Calculated properties

lanthanum(III) phosphate [P2_1/c, #14] / DFT-HSE06 / volume per atom: 13 Å³/atom; vs experiment: volume 12.79 Å³/atom (diffraction)
Mn24Co8Si32C [R3, #146], spin-unpolarized / DFT-r2SCAN / volume per atom: 11 Å³/atom
BiInS2 [P2_1/c, #14] / DFT-HSE06 / volume per atom: 26 Å³/atom
Pb3Fe2Te2O12 [Cc, #9] / DFT-HSE06 / volume per atom: 14 Å³/atom
Sr8Ta15PO48 [P1, #1] / r2SCANh / volume per atom: 13 Å³/atom
HoNiSb2 [P4/nmm] / DFT-PBEsol / volume per atom: 21 Å³/atom
ZrNF [P21/c] / DFT-r2SCAN / volume per atom: 13 Å³/atom
PbSc2O2 [I4/mmm, #139] / DFT-r2SCAN / volume per atom: 17 Å³/atom
LiTaWO6 [R3] / r2SCAN+rVV10 / volume per atom: 11 Å³/atom
CsBF4 [Pnma] / DFT-r2SCAN / volume per atom: 18 Å³/atom; vs experiment: volume 18.14 Å³/atom (diffraction)
Pa3Si [Pm-3m, #221] / DFT-r2SCAN / volume per atom: 22 Å³/atom
FeIr3Al4 [P4/mmm, #123] / DFT-r2SCAN / volume per atom: 13 Å³/atom
BaCuBr3 [Pnma, #62] / r2SCAN+rVV10 / volume per atom: 29 Å³/atom
L12 Cu3Au [Pm-3m] / DFT-r2SCAN / volume per atom: 13 Å³/atom; vs experiment: volume 13.08 Å³/atom (diffraction)
Bi24PtSb7S48 [P1, #1] / r2SCAN+rVV10 / volume per atom: 26 Å³/atom
Hf5NbC6 [C2/m] / DFT-r2SCAN / volume per atom: 12 Å³/atom
Pt2In3 [P-3m1] / DFT-r2SCAN / volume per atom: 20 Å³/atom
palladium diantimonide [Pa-3, #205] / r2SCAN+rVV10 / volume per atom: 23 Å³/atom; vs experiment: volume 22.45 Å³/atom (diffraction)
LiIrIn2 [Fm-3m, #225] / DFT-r2SCAN / volume per atom: 17 Å³/atom; vs experiment: volume 16.88 Å³/atom (diffraction)
In2GeSe2 [P-3m1, #164] / r2SCAN+rVV10 / volume per atom: 28 Å³/atom
Na3MoO4 [P2/c, #13] / r2SCAN+U / volume per atom: 12 Å³/atom
PbPtSe [P2_13, #198] / DFT-r2SCAN / volume per atom: 22 Å³/atom
ordered Rb0.5Na0.5Hg2 [P6/mmm, #191] / r2SCAN+rVV10 / volume per atom: 29 Å³/atom
RbTbMo2O8 [C2/c, #15] / DFT-HSE06 / volume per atom: 14 Å³/atom